BaZnGe (P63/mmc): calculated and measured properties

Lattice constant a
- calculated, DFT-r2SCAN: 4.424 Å
- calculated, DFT-PBEsol: 4.376 Å
- measured: 4.47 Å (XRD)
- measured: 4.457 Å (diffraction)

Lattice constant c
- calculated, DFT-r2SCAN: 9.781 Å
- calculated, DFT-PBEsol: 9.64 Å
- measured: 9.62 Å (XRD)
- measured: 9.655 Å (diffraction)

Volume
- calculated, DFT-r2SCAN: 27.63 Å³/atom
- calculated, r²SCAN+rVV10: 27.16 Å³/atom
- calculated, BEEF-vdW: 28.73 Å³/atom
- calculated, HISS: 27.69 Å³/atom
- calculated, PET-OMAD-S (machine-learned potential): 26.73 Å³/atom
- calculated, PET-MAD-S 1.6 (machine-learned potential): 27.4 Å³/atom
- calculated, DFT-PBE: 28.18 Å³/atom
- calculated, DFT (LDA): 25.8 Å³/atom
- calculated, HSEsol: 26.93 Å³/atom
- calculated, DFT-PBEsol: 26.64 Å³/atom
- calculated, MACE-MPA-0 (machine-learned potential): 28.5 Å³/atom
- calculated, DFT-HSE06: 27.97 Å³/atom
- measured: 27.68 Å³/atom (diffraction)